Tl2YBiS4 (space group P-1)
functional: PET-OMAD-S (machine-learned potential)
V/N: 24.9 Å^3/atom

ZrTaRu2 (space group P4/mmm)
functional: PET-OMat-S (machine-learned potential)
V/N: 16.8 Å^3/atom

copper cadmium germanium sulfide (space group Pmn2_1), at 12 gigapascals
functional: SevenNet-0 (machine-learned potential)
V/N: 17.8 Å^3/atom
experiment: Cu2CdGeS4 (Pmn21) at ambient pressure: volume 19.85 Å³/atom (diffraction)

Sn8GaN4 (space group I4/m)
functional: DFT-PBEsol
V/N: 19.9 Å^3/atom